Simulation summary

Crystal & Space group & System & Functional & Result & measured \\
\hline
VIr4Ge3 & I4/mmm & - & PET-OMat-S (machine-learned potential) & heat of formation -0.13 eV atom⁻¹ & - \\
InCoRh2 & #139 & - & DFT (PBEsol) & lowest q = 0 optical phonon frequency ν_opt (minus sign if imaginary) 149.0 cm^-1 & - \\
Ru3YB2 & #191 & - & DFT-LDA & calculated E_gap 0.00 eV & band gap 0 eV (a metal, no gap) \\
Sr2LaSnO & P4/mmm & - & HSE06 hybrid DFT & heat of formation -1.50 eV atom⁻¹ & - \\
rhombohedral BiFeO3 & R3c & -2% biaxial strain in the (11-20) plane & HISS & calculated E_gap 4.12 eV & - \\
ZnLi2Br2I2 & #1 & uniaxially strained by +1% along [010] & DFT (PBEsol) & calculated E_gap 3.38 eV & - \\
AgSeO2F & #11 & - & vdW-DF-cx & V/N 15.6 Å³ per atom & - \\
CuLi8 & I4/mmm & - & PET-OMat-S (machine-learned potential) & V/N 17.5 Å³ per atom & - \\
Rh6FeTa & #123 & - & PBEsol+SOC & D(E) averaged from about 0.2 eV below to about 0.2 eV above EF 0.734 states/eV per atom; largest on-site spin moment 2.982 Bohr magnetons; maximum absolute site-resolved orbital moment m_orb 0.078 Bohr magnetons & - \\
MgCrBr6 & R-3 & - & OFR2 & magnetization M 0.25 μB per atom & - \\
SrScNi2Ga2 & P-3m1 & on the lattice of SrScPt2Ga2 & HSE06 hybrid DFT & calculated E_gap 0.00 eV & - \\
VCsCl6 & #216 & - & DFT-LDA & V/N 25.9 Å³ per atom & - \\